Computed values

Within r2SCAN, olivine-type NaTbGeO4 is found to have an E_f of -2.69 eV per atom.
the (0001) 1T-ZrS2 surface in P-3m1, no. 164 was studied in r²SCAN+rVV10, where its IP equals 6.77 eV. Experiment gives ZrS2 (P-3m1) an ionisation energy of 6.9 eV (single crystal, (001) face, photoemission threshold).
Within RPBE, La2SnTe in C2/c, no. 15 is found to have an Ead of H using RPBE of -0.03 eV.
Within r²SCAN+rVV10, Ca3Sb2Te2S4 in R-3m, no. 166 is found to have a bulk modulus B0 of 41 GPa.